LDA+SOC predicts that Heusler Co2MnGa [Fm-3m] (+1.6% strain along the [110] axis, no transverse cell relaxation) has a net magnetization of 1.02 μB/atom. As measured, unstrained Co2MnGa (L2_1 full Heusler, Fm-3m) has a saturation moment per atom of 0.975 μB (single crystal, 50 K, vibrating sample magnetometry).
BLYP gives SrCuO2 [P4/mmm] (on the lattice of CaCuO2) a net magnetization of 0.00 μB/atom.
HSE06 hybrid DFT predicts that KNdTe2 [R-3m] has a net magnetization of 0.75 μB/atom.
SOGGA gives Co6In2CN [Fm-3m] a net magnetization of 0.42 μB/atom.
PBEsol+SOC gives L12 Mn3Ge (under biaxial strain of -2% in the (001) plane) a net magnetization of 1.73 μB/atom. In experiments on unstrained Mn3Ge (D0_22, I4/mmm), the saturation moment per atom is 0.23 μB (298 K, composition Mn3.4Ge).
r2SCAN meta-GGA predicts that Ca3Fe2O5 [Immm] (remark: doubtful: two programs disagree under PBEsol) has a net magnetization of 0.70 μB/atom.
LDA+SOC predicts that FePdPt2 [P4/mmm] has a net magnetization of 1.01 μB/atom.
TASK gives Ni2SiO4 [Fd-3m] a net magnetization of 0.57 μB/atom.